We ran r2SCAN+U on CoInGaO4 (R3m) and found that its calculated smallest direct band-gap energy E_g,dir is 1.22 eV. We ran DFT-HSE06 on Zr2N2Se (P-3m1, trigonal) and found that its calculated smallest direct band-gap energy E_g,dir is 2.48 eV. We ran r2SCAN+U on LiMnCrF6 (P4_2nm, tetragonal) and found that its calculated smallest direct band-gap energy E_g,dir is 3.32 eV. We ran DFT-HSE06 on LuOCl (Pmmn, orthorhombic) and found that its calculated smallest direct band-gap energy E_g,dir is 6.67 eV. When SrLu2SnO6 (P21) is calculated with DFT-HSE06, the calculated smallest direct band-gap energy E_g,dir is 5.57 eV. We ran DFT-HSE06 on LiAl(SO4)2 (P3, trigonal) and found that its calculated smallest direct band-gap energy E_g,dir is 5.71 eV. We ran DFT-HSE06 on Si5O8Br4 (I-4) and found that its calculated smallest direct band-gap energy E_g,dir is 6.54 eV. When ReP2O7 (R-3, rhombohedral) is calculated with r2SCANh, the calculated smallest direct band-gap energy E_g,dir is 3.20 eV and the volumetric mass density is 4.39 g/cm3. We ran DFT-HSE06 on Be(NH2)Br (C222_1, orthorhombic) and found that its calculated smallest direct band-gap energy E_g,dir is 6.34 eV. We ran HSEsol on CuBeP (P4/nmm, tetragonal) and found that its calculated smallest direct band-gap energy E_g,dir is 1.63 eV and its volumetric mass density is 4.64 g/cm3. When La2Nd3Ta5O20 (Cmc2_1, orthorhombic) is calculated with r2SCAN+rVV10 (remark: 4f levels left out), the calculated smallest direct band-gap energy E_g,dir is 3.99 eV. When AlSiP3 (Pnma) is calculated with DFT-HSE06, the calculated smallest direct band-gap energy E_g,dir is 1.29 eV. When CsAu3S2 (P63/mmc) is calculated with HSEsol, the calculated smallest direct band-gap energy E_g,dir is 2.08 eV, the calculated E_g (with SOC) is 1.92 eV, the volumetric mass density is 6.46 g/cm3 and the decomposition energy ΔE_d (compound minus competing phases) is 35 meV/atom. We ran DFT-HSE06 on As2I4 (P-1) and found that its calculated smallest direct band-gap energy E_g,dir is 2.43 eV. When CsH (Fd-3m, cubic) is calculated with DFT-HSE06, the calculated smallest direct band-gap energy E_g,dir is 2.89 eV. Experiment gives CsH (Fm-3m) a band gap of 4.4 eV (at zero pressure). When SrWMoO7 (Aem2, orthorhombic) is calculated with DFT-r2SCAN, the calculated smallest direct band-gap energy E_g,dir is 3.91 eV. We ran DFT-HSE06 on FeTaO4 (P2_1/c, monoclinic) and found that its calculated smallest direct band-gap energy E_g,dir is 3.73 eV. We ran DFT-r2SCAN on NaAlP2S6 (Fdd2) and found that its calculated smallest direct band-gap energy E_g,dir is 3.10 eV. When K2SrSn4 (P21/m) is calculated with DFT-r2SCAN, the calculated smallest direct band-gap energy E_g,dir is 0.97 eV. When PbGeO3 (Pm-3m, cubic) is calculated with DFT-HSE06, the calculated smallest direct band-gap energy E_g,dir is 3.10 eV, the volumetric mass density is 9.67 g/cm3 and the decomposition energy ΔE_d (compound minus competing phases) is 224 meV/atom. Experiment gives PbGeO3 (phase not stated) a density of 6.54 g/cm³ (single crystal). When Na2Ba2OTe2 (P4/nmm) is calculated with DFT-HSE06, the calculated smallest direct band-gap energy E_g,dir is 2.75 eV. We ran DFT-HSE06 on baddeleyite-type NbON (P21/c) and found that its calculated smallest direct band-gap energy E_g,dir is 2.92 eV, its volumetric mass density is 6.44 g/cm3 and its decomposition energy ΔE_d (compound minus competing phases) is -24 meV/atom. In experiments on NbON (P21/c), the optical gap is 2.1 eV (at an unstated temperature, on a film). When Bi2O3 (C2/m) is calculated with DFT-HSE06, the calculated smallest direct band-gap energy E_g,dir is 3.27 eV. As measured, Bi2O3 (β, tetragonal, P-421c) has a band gap of 2.58 eV. When Ca3NbN3 (Cmcm, orthorhombic) is calculated with DFT-HSE06, the calculated smallest direct band-gap energy E_g,dir is 1.20 eV. We ran DFT-HSE06 on ReCl4 (Cmce, orthorhombic) and found that its calculated smallest direct band-gap energy E_g,dir is 1.81 eV. We ran DFT-HSE06 on CdGeSeBr2 (Cmcm, orthorhombic) and found that its calculated smallest direct band-gap energy E_g,dir is 2.89 eV. When AlBO3 (P6_322, hexagonal) is calculated with DFT-HSE06, the calculated smallest direct band-gap energy E_g,dir is 5.93 eV. When LiPF6 (P-31c, trigonal) is calculated with r2SCAN0, the calculated smallest direct band-gap energy E_g,dir is 12.59 eV, the volumetric mass density is 3.16 g/cm3 and the decomposition energy ΔE_d (compound minus competing phases) is 12 meV/atom. When LiPF6 (R-3) is measured, the density is 2.84 g/cm³. We ran DFT-HSE06 on CsSbTeSe (Pm, monoclinic) and found that its calculated smallest direct band-gap energy E_g,dir is 0.85 eV. We ran DFT-HSE06 on BiO2 (C2/c, monoclinic) and found that its calculated smallest direct band-gap energy E_g,dir is 2.42 eV. As measured, BiO2 (C2/c) has an optical gap of 2.0 eV (at an unstated temperature). We ran DFT-HSE06 on Tl2Cd3Te4 (P42/nnm) and found that its calculated smallest direct band-gap energy E_g,dir is 1.03 eV. We ran r2SCANh on Nowotny–Juza LiZnAs and found that its calculated smallest direct band-gap energy E_g,dir is 1.72 eV, its volumetric mass density is 4.75 g/cm3 and its decomposition energy ΔE_d (compound minus competing phases) is -124 meV/atom. When it is measured, the band gap is 1.5 eV (direct) and the density is 4.58 g/cm³ (zincblende).